Calculations on Fe3 Mn1 (space group Cmmm) with DFT-LDA yield an a-axis length of 4.787 Å, a cell length b of 6.775 Å, a c-axis lattice parameter of 2.394 Å, a calculated density of 9.514 g/cm^3, a mean nearest-neighbour (NN) spacing of 2.394 Å and a smallest separation between any iron atom and another atom of 2.394 Å. With DFT (r2SCAN), we obtain for Co3 Fe4 Ni1 (space group Im3̄m) a net magnetization of 2.3 Bohr magnetons per atom. Experiment gives unstrained CdSe (P63mc) a volume of 28.05 Å³/atom (diffraction). Calculations on zinc-blende CdSe (space group F4̄3m) (+1% uniaxial strain along [110]) with MACE-MPA-0 (machine-learned potential) yield an atomic volume of 30 Å^3/atom. With DFT-LDA, we obtain for O4 Si1 Ti1 (space group Cmmm) (+2% uniaxial strain along [001], other dimensions held) a strain-induced change in total energy of 6.435 meV per atom and a uniaxial stress σ (positive in tension) of 11.36 GPa.